Calculated properties

1. Hf₄ZrN₄ (space group I4/m), biaxial ε_∥ = -0.5%, (001) plane: PET-MAD-S 1.6 (machine-learned potential) volume 12.9 Å³/atom
2. Cu₂CdGeSe₄ (space group C2): PBEsol volume 22.8 Å³/atom
3. MgLa₃Ru (space group Pm-3m), biaxial ε_∥ = +1%, (001) plane: r2SCAN+rVV10 volume 33.9 Å³/atom
4. CsSbN2 (space group Fd-3m), at 1 GPa: r2SCAN+D3(BJ) volume 21.6 Å³/atom
5. Ta₂WMoN₄ (space group P3m1), at a pressure of 8 GPa: r2SCAN-L volume 10.3 Å³/atom
6. AgAuS₂ (space group C2/m), biaxial ε_∥ = +2.25%, (010) plane: r2SCAN+rVV10 volume 20.8 Å³/atom
7. Ta₆W₅Nb (space group Immm), biaxial ε_∥ = -0.5%, (001) plane: PET-OMAD-S (machine-learned potential) volume 16.6 Å³/atom
8. Bi₈Te₃ (space group R-3m), under uniaxial strain of -1% in the [0001] direction: rev-vdW-DF2 volume 35.1 Å³/atom
9. tetragonal KNbO₃: r²SCAN volume 13.0 Å³/atom; vs observed: volume 12.98 Å³/atom (diffraction)
10. SiC (space group P3m1), under uniaxial strain of +2% in the [1-100] direction: r²SCAN volume 10.5 Å³/atom; vs observed: unstrained SiC (R3m): volume 10.35 Å³/atom (diffraction)
11. MnNi₃ (space group P6₃/mmc): MEAM (force field) volume 11.3 Å³/atom; vs observed: MnNi3 (Pm-3m): volume 11.60 Å³/atom (diffraction)
12. Ru₇Ir (space group I4/mmm): PBEsol volume 13.5 Å³/atom
13. BeZnHg4S2Se4 (space group Cm): r²SCAN volume 24.6 Å³/atom
14. Ni3N2 (space group R-3c): MS-PBEl volume 9.4 Å³/atom
15. TlCuO (space group P2₁/m): PBEsol volume 18.3 Å³/atom
16. rock-salt PbSe (space group Fm-3m), at a pressure of 2 GPa: WC volume 27.5 Å³/atom; vs observed: PbSe (Fm-3m) at ambient pressure: volume 28.71 Å³/atom (diffraction)
17. TaV₇ (space group I4/mmm): SevenNet-l3i5 (machine-learned potential) volume 14.0 Å³/atom
18. Y₄SiO₈ (space group C2/m): SevenNet-l3i5 (machine-learned potential) volume 14.1 Å³/atom
19. Rh₂NiCuAl₄ (space group Amm2), at a pressure of 20 GPa: HSE06 volume 11.7 Å³/atom
20. Ba2SrRu3O9 (space group R-3m), at 6 GPa: PBEsol volume 12.6 Å³/atom
21. SrCu₂O₂ (space group I4₁/amd), biaxial ε_∥ = +1.5%, (110) plane: r²SCAN volume 14.8 Å³/atom
22. LaPtPd₂Ga₂ (space group Cmmm), biaxial ε_∥ = -2.4%, (010) plane: PET-OMat-S (machine-learned potential) volume 18.2 Å³/atom
23. C₁₀H₇N₃ (space group P-1), biaxial ε_∥ = +2.4%, (010) plane: r2SCAN+D3(BJ) volume 10.4 Å³/atom; vs observed: unstrained C10H7N3 (P-1): volume 10.36 Å³/atom (114 K, diffraction)
24. ReF6 (space group R-3), at 4 GPa: rVV10 volume 12.0 Å³/atom
25. HfTiGe (space group P4/nmm), +1% biaxial strain in the (110) plane: PET-OMAD-S (machine-learned potential) volume 17.5 Å³/atom
26. CoPdFe6Pt2Ni6 (space group Cm): PET-OMat-S (machine-learned potential) volume 11.5 Å³/atom
27. Ti₄PtSe₁₀ (space group P-3m1): rev-vdW-DF2 volume 21.6 Å³/atom
28. CsRbCd₂SbAs (space group P1): HSE06 volume 33.8 Å³/atom
29. SnCl₂ (space group Fm-3m): vdW-DF-cx volume 26.8 Å³/atom; vs observed: SnCl2 (Pnma): volume 26.49 Å³/atom (diffraction)
30. PtCu₃Al₃ (space group R3m): PET-MAD-S 1.6 (machine-learned potential) volume 13.8 Å³/atom
31. Fe₅Cd (space group Cmmm): HISS (remark: doubtful) volume 14.7 Å³/atom
32. CoNi5 (space group C2/m), +1% biaxial strain in the (001) plane: PBEsol volume 10.5 Å³/atom